Calculated properties

DFT-r2SCAN predicts that the Mg_{Au} defect in A15 Ta₃Au (1 in 8) has a substitution energy of 0.98 eV. DFT-PBEsol predicts that the Hf_{Ca} defect in BaCaZnIn in F4̄3m (1 in 8) (remark: doubtful) has a density of states within about 0.4 eV of the Fermi level of 0.707 states/eV per atom. DFT-HSE06 predicts that Ba₂ZnAl₂ in Immm has a density of states within about 0.2 eV of the Fermi level of 0.713 states/eV per atom. SOGGA gives Sc₄PTeS₂ in Imma a density of states within about 0.4 eV of the Fermi level of 0.500 states/eV per atom. optB88-vdW gives Nb₃Co₂RuSi₃ in Amm2 a density of states within about 0.4 eV of the Fermi level of 0.837 states/eV per atom and a largest spin moment on one atom of 0.000 μB. DFT-HSE06 gives the (100) FeRhCu₂ surface in I4̄m2 (7.3 Å film) a theoretical band gap of 0.00 eV. GAM gives Ti₄CuGa₅ in P4/m a density of states within about 0.2 eV of the Fermi level of 0.696 states/eV per atom. r²SCAN+rVV10 gives V substituting for Se (site 2 of 2) in beta-SeO2 in Pmc21 (1 in 8) (remark: doubtful) a largest spin moment on one atom of 0.780 μB. DFT-r2SCAN gives the (100) cobalt digermanide surface in C2/m (7.2 Å film) a surface energy of 1.11 J/m2. DFT-r2SCAN predicts that the V_{Y}⁰ defect in YAsTe in P4/nmm (48-atom cell, from the pure elements) (remark: doubtful: the cells may differ in a second way, such as a distortion that only some of them made, so their differences needn't come from the stated change) has a defect formation energy of 5.67 eV. DFT-PBEsol gives the (110) surface of Mg2NiAg in Fm-3m (6.7 Å film) a surface energy of 1.12 J/m2. DFT-r2SCAN gives Zr₂TiVC₄ in R3m a lattice constant a of 3.178 Å, a lattice constant c of 30.90 Å, a density of 6.069 g/cm³, a mean distance to the nearest neighbour of 2.223 Å and a shortest distance between two atoms of 2.156 Å. DFT-PBEsol predicts that As substituting for P in La3Rh9P2 in P-3m1 (1 in 4) has a density of states within about 0.4 eV of the Fermi level of 0.600 states/eV per atom. MACE-MPA-0 (machine-learned potential) predicts that the Sc_{Hf} defect (8-fold site) in Hf₅Ir₃ in P6₃/mcm (1 in 20) has a substitution energy of -0.09 eV. DFT-PBEsol gives Nb₂CN in Imm2 (remark: doubtful: it relaxed to a cell whose proportions differ from the given one's by over 8%) a volume of 10.9 Å³/atom. DFT-r2SCAN predicts that the (11-20) surface of In3Ga2P4Sb in R3m (6.2 Å film) has a mean distance to the nearest neighbour of 2.469 Å, a distance between the film's outermost nuclei of 5.347 Å and a shortest distance between two atoms of 2.313 Å. DFT-HSE06 gives CsPbBiCl₆ in P312 a theoretical band gap of 4.40 eV. DFT-r2SCAN predicts that Na₄AlGaF₁₀ in C2/m has a mean electron mass of 0.60 m_e. DFT-PBEsol gives a neutral Ti-on-Na antisite in NaLaTi2O6 in R3 (40-atom cell) a theoretical widest gap near the Fermi level of 2.290 eV and a theoretical gap between filled and empty levels of 0.000 eV. r²SCAN+SOC gives the Ge_{Se}⁰ defect in La₅GeSe₄ in I4/m (30-atom cell, from the pure elements) (remark: doubtful: it includes the strain energy of another functional's geometry) a defect formation energy of 2.19 eV. HSE12 gives SnGeTe₃ in Ima2 a density of states within about 0.2 eV of the Fermi level of 0.300 states/eV per atom. DFT-PBEsol gives V₂Pd₂C in R3̄m an elastic constant C33 of 382.7 GPa, an elastic constant C44 of 75.95 GPa, a Poisson's ratio (Hill average) of 0.329, a longitudinal speed of sound in a polycrystal of 6.028 km/s, a transverse speed of sound in a polycrystal of 3.045 km/s and an elastic Debye temperature of 442.7 K. SevenNet-0 (machine-learned potential) gives BeSiP2 in Pmn21 a volume of 16.7 Å³/atom. As measured, IrSbS (Pca21) has a volume of 18.23 Å³/atom (diffraction). DFT-PBEsol predicts that tolovkite (IrSbS) in P2₁3 has a volume of 18.2 Å³/atom. DFT-HSE06 gives a neutral F vacancy (2-fold site) in FrTl2F7 in Cmmm (30-atom cell, from the pure elements) (remark: doubtful: it includes the strain energy of another functional's geometry) a defect formation energy of 3.13 eV. HSE12s predicts that the (11-20) surface of Hf2ZrN2 in R3m (9.6 Å film) has a theoretical band gap of 0.00 eV. DFT-PBEsol predicts that Sn₄Bi₂P in R3̄m (remark: without LO-TO splitting) has a top optical phonon of 186 cm-1. PET-OMat-S (machine-learned potential) gives the (100) NbNi₄ surface in Imma (7.6 Å film) a surface energy of 2.20 J/m2. DFT-HSE06 gives the V_{Te}⁰ defect (site 2 of 2) in La₈SnBi₃Te₄ in R3̄m (32-atom cell, from the pure elements) (remark: doubtful: it includes the strain energy of another functional's geometry) a defect formation energy of 4.46 eV. r²SCAN+D3(BJ)-ATM+SOC predicts that a neutral Sn vacancy (next to 2 Sn) in Sr3AuSn3 in P-1 (28-atom cell, from the pure elements) (remark: doubtful: it includes the strain energy of another functional's geometry) has a defect formation energy of 2.06 eV. DFT-PBEsol gives Te substituting for Ta in Ta2VO6 in P42/mnm (12.5% Te) (remark: not the ground state) a net spin moment of the cell of 11 μB and a largest spin moment on one atom of 1.881 μB. DFT-HSE06 gives Fe₄CoGa in Cm a volume of 12.5 Å³/atom.